Simulation summary

Crystal, Space group, Case, Theory, Result, experiment
beta-tellurium trioxide, -, "temperature: 300, bands: hse06, carriers: holes, doping: 19", derived from HSE06 and from r2SCAN's bands fitted to HSE06's (with spin-orbit coupling), calculated E_gap with SO coupling 2.93 eV, "band gap = 3.25 eV (VF3-type rhombohedral (phase I, beta-TeO3), powder)"
YMgCBr, P-3m1, "temperature: 300, bands: hse06, carriers: electrons, doping: 19", derived from HSE06+D3 and from r2SCAN's bands fitted to HSE06's (with spin-orbit coupling), calculated E_gap with SO coupling 2.60 eV, -
orthorhombic SnMg₂Ba₂N₄, "Ibam, No. 72", "temperature: 300, bands: hse06, carriers: electrons, doping: 19", derived from HSE06 and from r2SCAN's bands fitted to HSE06's (with spin-orbit coupling), calculated E_gap with SO coupling 2.69 eV, -
trigonal TiZr₂Pb₃O₉, "P3m1, No. 156", -, derived from HSE06 and from r2SCAN's bands fitted to HSE06's (with spin-orbit coupling), calculated E_gap with SO coupling 3.76 eV, -
MgIBr, P3m1, "temperature: 300, carriers: holes, doping: 19", r2SCAN's bands with HSE06's correction to the gap (with spin-orbit coupling), calculated E_gap with SO coupling 3.89 eV, -
triclinic AgNaAs₂S₄, "P1, No. 1", "gap: HSE06, wavelength: 589, thickness: 500", "HSE06, changed by as much as spin-orbit coupling changes PBE's", calculated E_gap with SO coupling 1.85 eV, -
trigonal CdBaAsI, "P3̄m1, No. 164", "temperature: 300, bands: hse06, carriers: electrons, doping: 19", derived from HSE06 and from r2SCAN's bands fitted to HSE06's (with spin-orbit coupling), calculated E_gap with SO coupling 1.09 eV, -
3C-gallium phosphide, -, "temperature: 300, carriers: holes, doping: 19", DFT (r2SCAN), calculated E_gap with SO coupling 1.81 eV, band gap = 2.26 eV (approximate)
tetragonal AgBaTeBr, "P4/nmm, No. 129", "temperature: 300, bands: hse06, carriers: electrons, doping: 19", derived from HSE06 and from r2SCAN's bands fitted to HSE06's (with spin-orbit coupling), calculated E_gap with SO coupling 1.44 eV, -
rock-salt CaO, Fm-3m, "temperature: 300, bands: hse06, carriers: holes, doping: 19", derived from HSE06 and from r2SCAN's bands fitted to HSE06's (with spin-orbit coupling), calculated E_gap with SO coupling 5.30 eV, band gap = 6.9 eV (rocksalt)
Si-wadeite (potassium tetrasilicate), -, "temperature: 300, bands: hse06, carriers: holes, doping: 19", derived from HSE06 and from r2SCAN's bands fitted to HSE06's (with spin-orbit coupling), calculated E_gap with SO coupling 6.65 eV, -
WSi2P4, P63/mmc, "gap: HSE06, wavelength: 589, thickness: 500", HSE06 (with r2SCAN's spin-orbit coupling added), calculated E_gap with SO coupling 0.52 eV; calculated difference between the minimum direct and fundamental band gaps including spin–orbit coupling 0.00 eV, -